1. Au1 Bi1 Nb2 O6 (Pmm2), (100) in-plane biaxial strain of -4.5%: PET-MAD-S 1.6 (machine-learned potential) volume 12.7 Å³ per atom
2. Mo1 Si8 Ti1 W2 (Cmmm): PET-OMat-S (machine-learned potential) isotropic shear modulus μ (Hill approximation) 145.8 GPa, Hill-averaged Young's modulus 349.0 GPa, VRH Poisson's ratio 0.197, longitudinal wave velocity of the polycrystalline aggregate 7.215 km/s, polycrystalline shear wave velocity 4.434 km/s, Debye characteristic temperature from elastic data 608.3 K
3. inverse perovskite barium lithium fluoride: GW (G0W0 from LDA) theoretical minimum vertical band gap 10.16 eV; vs experiment: optical gap = 10.08 eV (single crystal, VUV absorption edge)
4. Al1 In1 Na2 O12 Si4 (C2), (001) in-plane biaxial strain of +1.2%: PBE volume 11.4 Å³ per atom
5. In1 N2 Sc1 (P3m1): LDA electron effective mass 0.22 m_e
6. Mo3 S8 W1 (Pm): rev-vdW-DF2 volume 18.4 Å³ per atom
7. skutterudite cobalt triphosphide, (111) in-plane biaxial strain of +1.5%: r2SCAN (remark: doubtful) density of states N(E) averaged over approximately EF ± 0.4 eV 0.040 states/eV per atom
8. Al1 Cu2 Ga1 O4 (P3̄m1): MACE-MPA-0 (machine-learned potential) isotropic shear modulus μ (Hill approximation) 64.23 GPa, Hill-averaged Young's modulus 168.8 GPa, single-crystal elastic constant C11 232.9 GPa, single-crystal elastic constant C12 79.47 GPa, single-crystal elastic constant C13 86.83 GPa, single-crystal elastic constant C33 445.0 GPa
9. Ga3PAs2 (P3m1): GLLB-SC electron effective mass 0.09 m_e
10. Hf1 O6 Pb2 Sn1 (Pmm2): PBEsol theoretical minimum vertical band gap 2.439 eV
11. Mo (Fm-3m): MEAM (force field) volume 15.7 Å³ per atom; vs experiment: Mo (Im-3m): volume = 15.58 Å³/atom (diffraction)
12. lanthanum copper oxyselenide (P4/nmm), same cell size and shape as LaCuOS: PBEsol softest optical mode frequency at q = 0 (negative if unstable) 68.22 cm⁻¹, mean electronic dielectric constant ε∞ 8.607, isotropically averaged refractive index n(λ → ∞) 2.934
13. Ag3SiP7 (P21/m): r2SCAN theoretical density 4.591 g/cc, ⟨dNN⟩ 2.276 Å, lattice constant a 6.201 Å, b-axis lattice constant 10.98 Å, length of lattice vector c 6.310 Å, conventional-cell β 106.9 deg
14. B1 Ga1 N2 (P3m1): PET-OMat-S (machine-learned potential) isotropic shear modulus μ (Hill approximation) 118.7 GPa, Hill-averaged Young's modulus 303.5 GPa, single-crystal elastic constant C11 354.1 GPa, single-crystal elastic constant C12 172.3 GPa, single-crystal elastic constant C13 98.65 GPa, single-crystal elastic constant C33 632.4 GPa
15. Co1 O6 Zn5 (P3m1), (0001)-plane biaxial strain: +2%, cell clamped out of plane: PBEsol ⟨dNN⟩ 1.990 Å, min. Co–1NN distance 1.965 Å, longest Co bond length in the first coordination shell 1.987 Å
16. CoNi3B2 (Fmm2): PBEsol heat of formation -0.33 eV per atom
17. Ga1 In1 Se2, 2D slab, uniaxial ε = +2% along the shortest lattice translation: revPBE softest optical mode frequency at q = 0 (negative if unstable) 44.08 cm⁻¹
18. Be1 Cd2 Hg1 Te4 (Pm), (010) in-plane biaxial strain of +0.75%: AM05 hole effective mass (harmonic mean over directions) 0.150 m_e
19. Bi2 S1 Te2 (R3̄m): PBE+D3(BJ) volume 30.5 Å³ per atom; vs experiment: volume = 32.29 Å³/atom (diffraction)
20. Al3 As1 N1 P1 (P3m1): HSE03 theoretical bandgap 0.00 eV
21. S4 Sn1 Ti1 (P3m1), (0001) in-plane biaxial strain of +2%: GW (G0W0 from PBE) theoretical minimum vertical band gap 1.524 eV
22. Cd1 O2 Sn1 (Cm), Cm ordering, 33% unlike pairs: PBE volume 19.6 Å³ per atom
23. indium metal (Fm3̄m): WC+SOC density of states N(E) averaged over approximately EF ± 0.2 eV 0.457 states/eV per atom, avg. Fermi velocity vF 14.13 10⁵ m/s
24. Hf2 Na1 O6 Sc1 (Pmm2): GLLB-SC theoretical minimum vertical band gap 6.439 eV